Simulation summary

## HfVO4 in R-3m
PBEsol results
mean density of states in a window of roughly ±0.2 eV centred on E$_{F}$: 0.501 states/eV per atom
degree of spin polarisation around E$_{F}$: 100 %
largest single-site spin moment (m$_{max}$): 0.903 μ_B

## HfSn$_{2}$ in P6$_{2}$22, +2.4% (0001) biaxial strain, out-of-plane dimension fixed
PBE results
mean density of states in a window of roughly ±0.2 eV centred on E$_{F}$: 0.443 states/eV per atom
⟨σ$_{∥}$⟩ (tension positive): 4.366 GPa

## In4PAsSb2 in Cm, +2% biaxial strain in the (001) plane
PBE+D3(BJ) results
remark: doubtful
mean density of states in a window of roughly ±0.2 eV centred on E$_{F}$: 0.036 states/eV per atom

## cubic SrRuO$_{3}$
PBE results
mean density of states in a window of roughly ±0.2 eV centred on E$_{F}$: 0.467 states/eV per atom
degree of spin polarisation around E$_{F}$: 0.26 %
largest single-site spin moment (m$_{max}$): 1.206 μ_B
experiment: SrRuO3 (Pnma): ordered moment 1.4 μB (for Ru, neutron powder diffraction)

## FeAl$_{2}$B$_{6}$ in C2/m
PW91 results
mean density of states in a window of roughly ±0.2 eV centred on E$_{F}$: 0.220 states/eV per atom
degree of spin polarisation around E$_{F}$: -14.89 %
largest single-site spin moment (m$_{max}$): 2.136 μ_B

## LiCdPtSn in F$\bar{4}$3m, keeping the LiMgPtSn lattice
WC results
mean density of states in a window of roughly ±0.2 eV centred on E$_{F}$: 0.257 states/eV per atom
mean Fermi velocity ⟨v$_{F}$⟩: 10.03 10⁵ m/s

## Ni$_{2}$CuSn in Pmm2, keeping the Ag$_{2}$CuSn lattice
r2SCAN+rVV10 results
mean density of states in a window of roughly ±0.2 eV centred on E$_{F}$: 0.878 states/eV per atom

## Ti$_{2}$NiSi$_{6}$ in Immm
r2SCAN results
mean density of states in a window of roughly ±0.2 eV centred on E$_{F}$: 0.506 states/eV per atom